Computed values

DFT-LDA gives the (001) surface of W2Mo9 in C2/m (10.9 Å film) a density of electronic states g(E) within roughly 0.2 eV on either side of the Fermi level of 0.721 states/eV per atom. HSE06 hybrid DFT predicts that a neutral As vacancy in Bi3AsS3 in P21/m (28-atom cell, from the pure elements) (remark: doubtful: it includes the strain energy of another functional's geometry) has a defect formation enthalpy ΔH<sub>f</sub> of 1.50 eV. AM05 gives a neutral Pt-on-Cu antisite in AlCuPt<sub>2</sub> in I4/mmm, tetragonal (32-atom cell, from the pure elements) (remark: doubtful: it includes the strain energy of another functional's geometry) a defect formation enthalpy ΔH<sub>f</sub> of 0.58 eV. r2SCAN+rVV10 gives the ZnTi<sub>8</sub>Sb<sub>2</sub> (001) surface in C2/m, monoclinic (12.7 Å film) a density of electronic states g(E) within roughly 0.2 eV on either side of the Fermi level of 1.212 states/eV per atom. r2SCAN meta-GGA predicts that a thin (110)-oriented layer of Co<sub>2</sub>Ir<sub>3</sub>W (about 8 Å thick (on the ordered crystal's own axes), with Ru for the outermost Co) has a density of electronic states g(E) within roughly 0.2 eV on either side of the Fermi level of 1.108 states/eV per atom, a spin polarization near the Fermi level of -12.63 % and a maximum site-projected spin moment of 1.834 μB. DFT-LDA gives S-site Te (site 2 of 5) in ZrHf<sub>4</sub>S<sub>5</sub>Se<sub>5</sub> in P3m1, trigonal (1 in 15) (remark: doubtful: it includes the strain energy of another functional's geometry) a substitution energy E<sub>sub</sub> of 1.55 eV. DFT (PBEsol) gives a neutral Sc monovacancy in Pd<sub>6</sub>ScLa in P4/mmm, tetragonal (32-atom cell, from the pure elements) a defect formation enthalpy ΔH<sub>f</sub> of 5.37 eV. HSE06 hybrid DFT gives LaYSbO2 in I4mm a calculated band gap E<sub>g</sub> of 0.00 eV. v2-sregTM predicts that Bi_Se (site 2 of 2) in trigonal Pb3SSeTe in P3m1, No. 156 (1 in 6) (remark: doubtful) has a total spin magnetic moment of the cell of 0.404 μB and a maximum site-projected spin moment of 0.056 μB. HSE06 hybrid DFT gives the Ag<sub>3</sub>BaSb<sub>2</sub> (110) surface in C2/m, monoclinic (13.2 Å film) a work function of 3.51 eV. PET-MAD-S 1.6 (machine-learned potential) gives InCu<sub>8</sub> in Immm, orthorhombic a volume of 12.5 Å3/atom. HSE06 hybrid DFT gives a neutral Al vacancy in MnFeAl2 in Fm-3m (32-atom cell) (remark: doubtful) a total spin magnetic moment of the cell of 45.88 μB. r2SCAN meta-GGA predicts that a neutral Mn-on-Cr antisite in a sheet of Cr<sub>2</sub>MnO<sub>8</sub> (33-atom cell) has a thickness excluding van der Waals radii of 6.388 Å, an average outward displacement of the defect's nearest neighbors of -0.015 Å and a maximum host-atom displacement of 0.069 Å. r2SCAN meta-GGA gives a neutral Nb vacancy (next to 8 Mn) in Nb4Mn3Fe in Pmmm (32-atom cell, from the pure elements) (remark: doubtful) a defect formation enthalpy ΔH<sub>f</sub> of 4.10 eV. DFT (PBEsol) gives Mo<sub>2</sub>WGe<sub>6</sub> in Immm, orthorhombic a density of electronic states g(E) within roughly 0.2 eV on either side of the Fermi level of 0.251 states/eV per atom. r2SCAN meta-GGA predicts that a neutral Cd-on-Mg antisite (next to 3 S and 1 Se) in Mg3Cd3S2Se4 in P3m1 (36-atom cell, from the pure elements) has a defect formation enthalpy ΔH<sub>f</sub> of 1.54 eV. When PbSnO3 (Fd-3m) is measured, the volume is 15.39 Å³/atom (diffraction). DFT-LDA gives PbSnO<sub>3</sub> in R-3, rhombohedral a volume of 15.8 Å3/atom. r2SCAN+SOC gives Pt substituting for Au in BaAu4Bi in F-43m (1 in 16) a density of electronic states g(E) within roughly 0.4 eV on either side of the Fermi level of 0.353 states/eV per atom. HSE06 hybrid DFT predicts that the (100) surface of In3Al2P4As in C2 (4.5 Å film) has a calculated direct band gap of 1.716 eV. PET-OMat-S (machine-learned potential) gives TaNb3As4Se4 in C2 a G<sub>Hill</sub> of 52.71 GPa, an isotropic Young's modulus in the Voigt–Reuss–Hill (VRH) scheme of 135.3 GPa, a highest Γ-point phonon frequency of the simulation cell of 292.5 cm-1, a Poisson's ratio (Hill) of 0.284, a polycrystalline longitudinal sound velocity of 4.731 km s⁻¹ and an aggregate shear-wave velocity V<sub>S</sub> of 2.600 km s⁻¹. MACE-MPA-0 (machine-learned potential) gives vanadium-site K in CsCl-type RuV (1 in 16) a substitution energy E<sub>sub</sub> of 4.49 eV. DFT (PBEsol) gives MnCo4Al5 in P4/mmm an aggregate shear-wave velocity V<sub>S</sub> of 4.334 km s⁻¹ and a Debye temperature from elastic wave velocities of 634.0 K. r2SCAN meta-GGA predicts that Cl-site Se in LiH<sub>2</sub>OCl in Pmma, orthorhombic (1 in 8) has a total spin magnetic moment of the cell of 1 μB and a maximum site-projected spin moment of 0.468 μB. HSE06 hybrid DFT predicts that Ag substituting for Cu in KCuBi2S4 in P21 (1 in 4) has a calculated largest gap near E<sub>F</sub> of 1.592 eV and a calculated occupied-unoccupied gap of 1.592 eV.